* TlPbGaS3 [Cmcm]: HSE06 calculated band gap 1.6 eV
* LiCmMo$_2$O$_8$ [I$\bar{4}$]: HSE06 calculated band gap 4.5 eV
* LaMnN$_3$ [Cmcm]: HSE06 calculated band gap 0.5 eV
* CoS2 [Pa-3]: HSE06 calculated band gap 0.0 eV [measured: band gap = 0 eV (a metal, no gap)]